{"compound": "C30H36Br2N2O4", "space_group": "P-1", "measured": "volume 9.52 Å³/atom (153 K, diffraction)", "method": "HSE06+D3", "cell volume per atom [Å³ per atom]": 9.4}
{"compound": "C8H4N2Se2", "space_group": "P21/c", "method": "r2SCAN+D3(BJ)", "cell volume per atom [Å³ per atom]": 12.3}
{"compound": "HfTl2MgTe4", "space_group": "P4/nbm", "method": "PBEsol", "remark": "doubtful", "directionally averaged hole effective mass (harmonic mean) [m0]": 0.546}
{"compound": "Cs2CuBrCl6", "space_group": "I4/mmm", "system": "+4.5% shear strain between [001] and [100]", "method": "r²SCAN", "remark": "doubtful", "directionally averaged hole effective mass (harmonic mean) [m0]": 0.698}
{"compound": "Cu2Mg2Ba3As4", "space_group": "P-3m1", "system": "+1% uniaxial strain along [11-20]", "method": "HSE06", "theoretical minimum vertical band gap [eV]": 1.254, "strain energy [meV/atom]": 0.651, "stress along the uniaxial loading direction (positive for tension) [GPa]": 0.864}
{"compound": "Zr3S2Se2Te2", "space_group": "P3m1", "system": "P3m1 order with 26% unlike pairs", "method": "r2SCAN+D3(BJ)", "mean density of states in a window of roughly ±0.4 eV centred on E_F [states/eV per atom]": 0.394}
{"compound": "TaHf2Se6", "space_group": "C2/m", "method": "HSE06+D3(BJ)", "remark": "doubtful: it includes the strain energy of another functional's geometry", "E_f [eV/atom]": -1.27}
{"compound": "Ni3Mo", "space_group": "Pmmm", "method": "PET-OMat-S (machine-learned potential)", "E_f [eV/atom]": -0.02}
{"compound": "Ga3AgCa", "space_group": "I4mm", "method": "PBEsol", "density [g/cc]": 6.033, "average nearest-neighbor distance [angstrom]": 2.685, "a-axis lattice constant [angstrom]": 4.152, "length of lattice vector c [angstrom]": 11.40, "average Ca-site bond length (16 nearest neighbors) [angstrom]": 3.360}
{"compound": "Ru4Zr2TiGe2Si2", "space_group": "Immm", "method": "BLYP", "remark": "doubtful: it includes the strain energy of another functional's geometry", "E_f [eV/atom]": -0.49}
{"compound": "elemental antimony", "space_group": "R-3m", "method": "HSE03", "mean density of states in a window of roughly ±0.2 eV centred on E_F [states/eV per atom]": 0.142}
{"compound": "AuLi2Sb", "space_group": "F-43m", "system": "+1.5% uniaxial strain along [110]", "method": "PBEsol", "density [g/cc]": 7.982, "average nearest-neighbor distance [angstrom]": 2.813, "minimum distance from Au to its nearest neighbors [angstrom]": 2.811, "maximum distance from Au to its first-shell neighbors [angstrom]": 2.834, "average transverse strain [%]": -0.526}
{"compound": "ZnN", "space_group": "F-43m", "method": "PBEsol", "cell volume per atom [Å³ per atom]": 11.5}
{"compound": "MnBeSe2", "space_group": "I-42d", "method": "PBEsol", "highest spin magnetic moment among all atomic sites [μ_B]": 4.030, "median energy of optical excitations [eV]": 4.718}
{"compound": "orthorhombic iron disilicide", "system": "+1.5% biaxial strain in the (100) plane", "measured": "unstrained FeSi2 (β, Cmce): band gap 0.85 eV (direct)", "method": "PBEsol0", "theoretical band gap [eV]": 2.35}
{"compound": "LiPt3Sr2As4", "space_group": "P-4m2", "method": "HSEsol", "theoretical band gap [eV]": 0.00}